Computed values

Ba5Ta4O15 [P-3m1] | r2SCAN+rVV10 | static permittivity 34.0; vs observed: static permittivity = 30 (ceramic, at microwave frequencies)
rock-salt KBr | r2SCAN+rVV10 | static permittivity 4.5; vs observed: static permittivity = 4.78 (298 K, at 2 MHz)
tetragonal KN3 [I4/mcm] | r2SCAN+D3 | static permittivity 5.0; vs observed: static permittivity = 6.9
brown phase BaNd₂CuO₅ | r2SCAN+rVV10, with HSE06's ε∞ | static permittivity 19.2; vs observed: static permittivity = 17.6 (ceramic, microwave frequency (GHz))
NaCl-type BaSe | RPBE | static permittivity 15.4; vs observed: static permittivity = 10.7
magnesium niobium oxide MgNb₂O₆ [Pbcn] | r2SCAN | static permittivity 21.7; vs observed: static permittivity = 21.4 (ceramic, at microwave frequency)
monoclinic La₂Ti₂O₇ | HSE06 | static permittivity 54.9; vs observed: static permittivity = 50 (ceramic)
wurtzite CdSe [P6₃mc] | HSE06 | static permittivity 9.4; vs observed: static permittivity = 10.6 (hexagonal, 298 K)
YAlO₃ perovskite | revPBE | static permittivity 19.2; vs observed: static permittivity = 16 (orthorhombic, at 1 MHz)
zinc-blende ZnS [F4̄3m] | revPBE | static permittivity 9.6; vs observed: static permittivity = 8.9 (300 K, oscillator fit to infrared reflectivity)
B2 CsCl | revPBE+D3 | static permittivity 9.2; vs observed: static permittivity = 7.2
olivine LiMgPO₄ | r2SCANh | static permittivity 7.0; vs observed: static permittivity = 6.4 (ceramic, sintered at 950 C for 2 h)
rock-salt AgCl [Fm-3m] | HSE06 | static permittivity 14.3; vs observed: static permittivity = 12.3 (rock salt (B1), at 1 MHz)
Bi3FeMo2O12 [C2/c] | LDA | static permittivity 25.4
rock-salt CaS [Fm-3m] | revPBE | static permittivity 12.8; vs observed: static permittivity = 9.3
hexagonal perovskite Ba₅Nb₄O₁₅ | PBE | static permittivity 187.0; vs observed: static permittivity = 40 (5H hexagonal perovskite, ceramic, microwave frequency)
cubic GaP | PBE+D3 | static permittivity 12.4; vs observed: static permittivity = 11 (zincblende, 300 K)
scheelite-type BaMoO₄ | r2SCAN+D4 | static permittivity 9.3; vs observed: static permittivity = 8.6 (polycrystal, microwave dielectric measurement)
CdCl2-type NiCl₂ [R3̄m] | PBE+U | static permittivity 5.0
NaCl-type NaI | r2SCAN+rVV10 | static permittivity 6.5; vs observed: static permittivity = 7.28 (NaCl structure, 288 K, at 1 MHz)
paratellurite (TeO₂) | HSE06+D3 | static permittivity 20.4; vs observed: static permittivity = 23.4 (single crystal, 298 K)
B1 KI | PBE0 | static permittivity 5.5; vs observed: static permittivity = 5 (single crystal, 293 K, at 1 MHz)
zinc-blende ZnTe | r2SCAN+rVV10 | static permittivity 10.3; vs observed: static permittivity = 10.1
barium erbium zinc oxide BaEr₂ZnO₅ [Pnma] | BLYP | static permittivity 24.5; vs observed: static permittivity = 16.3 (ceramic, at 9.9 GHz)
monazite SmPO₄ | PBE0 | static permittivity 11.1; vs observed: static permittivity = 11.1 (ceramic, at microwave frequency)
Sr5Nb4O15 [P-3c1] | r2SCANh | static permittivity 62.4; vs observed: static permittivity = 45.2 (powder, microwave dielectric resonator)
Bi₂ZnB₂O₇ [Pba2] | HSEsol | static permittivity 19.2; vs observed: static permittivity = 36.8 (orthorhombic, single crystal, 298 K, component eps11, constant stress)
YGG (Y₃Ga₅O₁₂) | LDA | static permittivity 12.6; vs observed: static permittivity = 11.56 (ceramic, microwave frequency)
wolframite-type ZnWO₄ | PBEsol | static permittivity 18.9; vs observed: static permittivity = 16.6
orthorhombic CsPbBr₃ | r2SCAN+D4 | static permittivity 19.3; vs observed: static permittivity = 20.5 (MHz dielectric measurement)
corundum-type Mg₄Ta₂O₉ | HSEsol | static permittivity 11.6; vs observed: static permittivity = 11.5 (ceramic, microwave frequency)
chalcopyrite ZnSnP₂ | r2SCANh | static permittivity 12.0; vs observed: static permittivity = 10 (chalcopyrite, 300 K)